Calculated properties

* calcium lanthanum germanide CaLaGe2 in No. 38: r²SCAN ΔE_f -0.83 eV/atom
* indium aluminum antimonide InAlSb2 in No. 115: HSE06 volume 32.0 Å3/atom
* rocksalt MgO: r²SCAN density 3.60 g/cm^3, formation energy with respect to competing phases -1570 meV/atom, atomization energy per atom 5.25 eV/atom [measured: density = 3.58 g/cm³ (magnesia), cohesive energy = 998.5 kJ/mol (standard enthalpy of atomisation)]
* hafnium niobium carbide HfNbC2 in No. 166: r²SCAN ΔE_f -0.88 eV/atom
* Sc4CoNi2 intermetallic in No. 139: r²SCAN (remark: not an altermagnet) degree of spin polarisation of a current flowing in the best direction 0.00 %, maximum altermagnetic spin splitting 0.00 eV, average altermagnetic (AM) splitting of opposite-spin bands 0.000 eV
* Sr2O(CN2) in No. 166: HSE06 computed E_g (direct) 5.06 eV
* barium magnesium sulfide BaMg2S3 in No. 71, temperature: 1200: PET-MAD, by classical dynamics at 300 K coefficient of linear thermal expansion (CLTE) at room temperature from MD simulations using a universal machine-learning potential 16.9 ppm/K
* SrAg2MnV2O8 in No. 15: r2SCAN+U splitting (bipolar) 0.05 eV
* strontium calcium oxide Sr3CaO4 in No. 221: HSE06 computed E_g (direct) 4.86 eV, computed E_g (with SOC) 4.83 eV
* vanadium iron silicide V12FeSi3 in No. 47: r²SCAN (remark: the magnetic order is undecided) maximum local magnetic moment 1.49 Bohr magnetons, spontaneous magnetization 0.02 T, absolute spin polarisation at the Fermi level 11 %, energy of the lowest non-ferromagnetic order relative to the ferromagnetic state 4 meV per magnetic atom
* NbAu intermetallic in No. 67: r²SCAN bulk modulus 166 GPa
* CuInSeS in I212121, start: HSE06: GW (G0W0 from HSE06) computed bandgap energy 0.95 eV [measured: CuInSeS (alloy, I-42d): band gap = 1.2 eV]